## MgGa2GeN4 [I-42m]
HSE results
calculated E$_g$ (direct): 3.45 eV
volumetric mass density: 5.27 g/cm³
E$_{hull}$ (compound itself excluded from the hull): 26 meV atom⁻¹

## marcasite FeS2 [Pnnm]
HSE results
calculated E$_g$ (direct): 2.91 eV

## SnSrS$_3$ [Pnma]
HSE06+D3 results
calculated E$_g$ (direct): 1.94 eV
volumetric mass density: 4.64 g/cm³
E$_{hull}$ (compound itself excluded from the hull): -32 meV atom⁻¹

## Sn$_2$Cd$_2$As$_3$P [C2]
r²SCAN+rVV10 results
calculated E$_g$ (direct): 0.16 eV

## SrGe(PO4)2 [C2/m]
HSE results
calculated E$_g$ (direct): 6.64 eV

## SrCa2UN4 [Fmm2]
HSE results
calculated E$_g$ (direct): 2.70 eV

## Gd2Hf2O7 [Fd-3m]
HSE results
calculated E$_g$ (direct): 5.04 eV

## WTaAgO$_6$ [R3]
HSE results
calculated E$_g$ (direct): 3.38 eV
calculated band gap including spin-orbit coupling: 3.18 eV
volumetric mass density: 8.11 g/cm³
E$_{hull}$ (compound itself excluded from the hull): 38 meV atom⁻¹

## HfOSe [P213]
HSE results
calculated E$_g$ (direct): 4.16 eV
calculated band gap including spin-orbit coupling: 3.19 eV

## HfGeTe4 [Cmc21]
HSE results
calculated E$_g$ (direct): 0.87 eV

## 1T-GeS$_2$
HSE06+D3 results
calculated E$_g$ (direct): 2.11 eV
calculated band gap including spin-orbit coupling: 1.47 eV
volumetric mass density: 4.04 g/cm³
E$_{hull}$ (compound itself excluded from the hull): 93 meV atom⁻¹
observed: GeS2 (amorphous): optical gap 3.07 eV (298 K, Tauc gap); GeS2 (orthorhombic, Fdd2): density 2.94 g/cm³ (single crystal)

## Al$_{14}$Ca$_{11}$O$_{32}$ [C2]
HSE results
calculated E$_g$ (direct): 4.92 eV
volumetric mass density: 2.56 g/cm³
E$_{hull}$ (compound itself excluded from the hull): -4 meV atom⁻¹

## NaPdPS4 [I4/mcm]
HSE results
calculated E$_g$ (direct): 2.54 eV

## K2SnS3 [P-1]
HSE results
calculated E$_g$ (direct): 3.37 eV
calculated band gap including spin-orbit coupling: 3.37 eV

## BaSiN$_2$ [Cmce]
HSE results
calculated E$_g$ (direct): 4.28 eV
calculated band gap including spin-orbit coupling: 4.12 eV
observed: optical gap 4.1 eV (roughly, at an unstated temperature)

## Mg4Te3S [Pmm2]
HSE results
calculated E$_g$ (direct): 2.72 eV
calculated band gap including spin-orbit coupling: 2.54 eV
volumetric mass density: 3.47 g/cm³
E$_{hull}$ (compound itself excluded from the hull): 37 meV atom⁻¹

## InMg$_2$CuS$_4$ [Pmn2$_1$]
HSE results
calculated E$_g$ (direct): 2.43 eV
calculated band gap including spin-orbit coupling: 2.42 eV

## CdCN$_2$ [R$\bar{3}$m]
HSE results
calculated E$_g$ (direct): 3.68 eV

## SnMn$_2$CdO$_6$ [R3]
HSE results
calculated E$_g$ (direct): 1.56 eV
calculated band gap including spin-orbit coupling: 1.33 eV

## MgTi2O4 [I41/a]
r²SCAN+U results
calculated E$_g$ (direct): 0.98 eV

## La4Se7S [P1]
r²SCAN results
calculated E$_g$ (direct): 1.04 eV

## InBiS$_3$ [P2$_1$/m]
vdW-DF-cx results
calculated E$_g$ (direct): 1.43 eV
observed: InBiS3 (Pnma): band gap 1.3 eV (film, 500 nm, optical absorption)

## Sb$_2$SeS$_2$ [R$\bar{3}$m]
HSE06+D3 results
calculated E$_g$ (direct): 0.69 eV
calculated band gap including spin-orbit coupling: 0.57 eV
volumetric mass density: 5.38 g/cm³
E$_{hull}$ (compound itself excluded from the hull): 85 meV atom⁻¹
observed: Sb2SeS2 (alloy, Pnma): band gap 1.42 eV (film, optical transmission)

## Ba3WO6 [Fm-3m]
r²SCANh results
calculated E$_g$ (direct): 3.99 eV
calculated band gap including spin-orbit coupling: 3.93 eV
volumetric mass density: 6.67 g/cm³
E$_{hull}$ (compound itself excluded from the hull): 107 meV atom⁻¹